DFT results

Br2H5N in #44 by rVV10 → mean atomic volume 16 Å^3/atom
ReSSe in #156 by r2SCAN+D3(BJ) (remark: doubtful: two programs disagree under rVV10) → mean atomic volume 19 Å^3/atom
Au3Zn in Pm-3m by PBEsol → mean atomic volume 16 Å^3/atom; vs observed: Au3Zn (Cmce): volume 16.26 Å³/atom (diffraction)
N2SiZn in #122, under biaxial strain of +1% in the (110) plane by HISS → mean atomic volume 10 Å^3/atom
intermetallic PdNiAuIn in #47, under biaxial strain of -1% in the (001) plane by HSE06 → mean atomic volume 15 Å^3/atom
fluorite-type O2Sn by r2SCAN+D3(BJ)-ATM → mean atomic volume 11 Å^3/atom; vs observed: O2Sn (P42/mnm): volume 11.91 Å³/atom (diffraction)
intermetallic NbTi2Ru3 in #123 by PBEsol → mean atomic volume 15 Å^3/atom
B8 BaO by PBEsol → mean atomic volume 20 Å^3/atom
LiAg4F5 (lithium silver fluoride) in #87 by r2SCAN → mean atomic volume 13 Å^3/atom
SiGeO4 in I-4 by r2SCAN → mean atomic volume 15 Å^3/atom
GaIn2SbTe6 in #6 by LDA → mean atomic volume 29 Å^3/atom
intermetallic Pt8Sn in #139 by PET-OMat-S (machine-learned potential) → mean atomic volume 16 Å^3/atom
intermetallic La2AgZn3 in #187 by HISS+SOC (remark: doubtful: it relaxed to a cell whose proportions differ from the given one's by over 8%) → mean atomic volume 24 Å^3/atom
GeSe4Sn in #112 by LDA → mean atomic volume 27 Å^3/atom
As4Sb2Y3Zr3 in #2 by HSE06 → mean atomic volume 24 Å^3/atom
intermetallic ZrPd2Zn in #139 by LDA → mean atomic volume 15 Å^3/atom
YWN3 (yttrium tungsten nitride) in #26 by PET-MAD-S 1.6 (machine-learned potential) → mean atomic volume 13 Å^3/atom
CaMgAu2 in P4/mmm by MACE-MPA-0 (machine-learned potential) → mean atomic volume 21 Å^3/atom
CsH2N in #8 by HSE06 → mean atomic volume 20 Å^3/atom
intermetallic RuRh3 in #47 by PBEsol → mean atomic volume 13 Å^3/atom
Cd4HgSTe4 in #160 by PBEsol → mean atomic volume 32 Å^3/atom
intermetallic MnPt3Ga2 in #164 by OFR2 (remark: not the ground state) → mean atomic volume 15 Å^3/atom
In2Ga4AlN7 in Imm2 by r2SCAN → mean atomic volume 12 Å^3/atom
SnHfO3 (tin hafnium oxide) in #160 by BLYP → mean atomic volume 15 Å^3/atom
intermetallic CdYZn4 in #191 by HISS → mean atomic volume 19 Å^3/atom
intermetallic Zr3PtCu2Al3 in #189 by MS2 → mean atomic volume 17 Å^3/atom
Cd3Zn2Se2Te3 in Imm2, +2% biaxial strain in the (010) plane by r2SCAN → mean atomic volume 31 Å^3/atom
GeSi2 in #74, +0.5% [010] uniaxial strain by revTPSS → mean atomic volume 21 Å^3/atom
Mg2BeTe3 (magnesium beryllium telluride) in #9 by r2SCAN+D3(BJ)-ATM → mean atomic volume 29 Å^3/atom
intermetallic NbNiIrPt in #47 by HSE06 → mean atomic volume 14 Å^3/atom
intermetallic CdYAuGa in #216 by PET-OMat-S (machine-learned potential) → mean atomic volume 21 Å^3/atom
As3Ga2In2P in #156, under 4 GPa by PET-MAD-S 1.6 (machine-learned potential) → mean atomic volume 24 Å^3/atom